Calculated properties

Q: What does rSCAN give for KCl3 (space group R-3m)?
A: The calculated E_gap is 2.89 eV.

Q: What does DFT-HSE06 give for L12 Fe3Ga (+4.5% [001]/[110] shear strain)?
A: The calculated E_gap is 0.00 eV.

Q: What does DFT-HSE06 give for monoclinic HfTiVSi6 (space group Cm)?
A: The calculated E_gap is 0.00 eV.

Task: estimate the r2SCAN+rVV10 result for CsCl-type ruthenium monosilicide (space group Pm-3m).
Answer: calculated E_gap 0.00 eV
As measured, RuSi (P213) has a band gap of 0.31 eV (activated resistivity).

Task: estimate the DD-RSH-CAM result for rhombohedral Ba2La4SO7 (space group R3m) (+4.5% equibiaxial strain in (0001)).
Answer: calculated E_gap 5.57 eV

Q: What does DFT-HSE06 give for tetragonal CsKNa2Te2 (space group P4mm)?
A: The calculated E_gap is 2.66 eV.

Task: estimate the SOGGA result for rhombohedral Ti2B (space group R-3m).
Answer: calculated E_gap 0.00 eV

Q: What does AK13 give for zinc-blende ZnS (space group F-43m) (+4.5% shear strain between [110] and [001])?
A: The calculated E_gap is 3.58 eV.
As measured, unstrained ZnS (zinc blende, F-43m) has a band gap of 3.7 eV.

Task: estimate the optB88-vdW result for trigonal Ru2CuAl3 (space group P3m1) (in the Ag2CuAl3 lattice).
Answer: calculated E_gap 0.00 eV

Task: estimate the DFT-HSE06 result for tetragonal Ta2Nb5 (space group I4/mmm).
Answer: calculated E_gap 0.00 eV

Task: estimate the DFT-HSE06 result for tetragonal Ti2NiH2 (space group I4/mmm) (remark: doubtful: it relaxed to a cell whose proportions differ from the given one's by over 8%).
Answer: calculated E_gap 0.00 eV

Task: estimate the DFT-PBEsol result for InAlS3 (space group R3c) (-1.5% uniaxial strain along [0001]).
Answer: calculated E_gap 1.65 eV

Q: What does DFT-HSE06 give for CaY2SnO6 (space group R3) (+1.5% biaxial strain in the (10-10) plane)?
A: The calculated E_gap is 5.21 eV.

Q: What does SCAN0 give for orthorhombic Na2SiS3 (space group Cmc2_1) (in the Ag2SiS3 lattice)?
A: The calculated E_gap is 5.04 eV.

Task: estimate the DFT-HSE06 result for Mg2BeHg3Te6 (space group P3m1).
Answer: calculated E_gap 0.75 eV

Task: estimate the r2SCAN0 result for Na4AuHCl2 (space group P2/m).
Answer: calculated E_gap 3.67 eV

Q: What does DFT-HSE06 give for Pt5AlGe (space group P4/mmm)?
A: The calculated E_gap is 0.00 eV.

Task: estimate the PBEsol+DMFT result for tetragonal CrMn2Ni (space group P4/mmm).
Answer: calculated E_gap 0.00 eV

Q: What does DFT-HSE06 give for orthorhombic MgPbGeO4 (space group Pmc2_1) (in the CdPbGeO4 lattice)?
A: The calculated E_gap is 0.84 eV.

Q: What does DFT-PBEsol give for tetragonal La2PtAg (space group P4/mmm)?
A: The calculated E_gap is 0.00 eV.

Task: estimate the DFT-HSE06 result for orthorhombic Mg4Mn4Sn2SiGe (space group Imm2).
Answer: calculated E_gap 0.00 eV

Q: What does DFT-PBEsol give for rhombohedral LuAP (LuAlO3) (space group R-3c)?
A: The calculated E_gap is 5.08 eV.

Q: What does DFT-PBEsol give for tetragonal KZn4P2As (space group P4/mmm) (in the RbZn4P2As lattice)?
A: The calculated E_gap is 0.28 eV.

Task: estimate the DFT-HSE06 result for SnSiO4 (space group I-4).
Answer: calculated E_gap 5.23 eV

Task: estimate the HSEsol result for Li3Ga (space group Fm-3m) (at 3 GPa).
Answer: calculated E_gap 0.00 eV

Task: estimate the DFT (LDA) result for tetragonal HfTiZn2 (space group P4mm).
Answer: calculated E_gap 0.00 eV

Q: What does mBEEF give for tetragonal SRO (SrRuO3) (space group I4/mcm) ([001] axis strained uniaxially by +1%)?
A: The calculated E_gap is 0.00 eV.
When unstrained SrRuO3 (Pnma) is measured, the band gap is 0 eV (a metal, no gap).

Q: What does DFT (LDA) give for tetragonal InAl2P3 (space group I-4m2)?
A: The calculated E_gap is 1.41 eV.

Q: What does DFT-HSE06 give for orthorhombic GaIn4P2As3 (space group Imm2) (+3% equibiaxial strain in (001))?
A: The calculated E_gap is 0.54 eV.

Q: What does DD-RSH-CAM give for CdSiN2 (space group I-42d) (+2.4% biaxial strain in the (001) plane)?
A: The calculated E_gap is 3.35 eV.

Q: What does GW (G0W0@r2SCAN) give for tetragonal Mg2CdZnO4 (space group P-4m2) (at 4 GPa)?
A: The calculated E_gap is 3.35 eV.

Q: What does DFT-HSE06 give for TaWAs2 (space group Imm2)?
A: The calculated E_gap is 0.00 eV.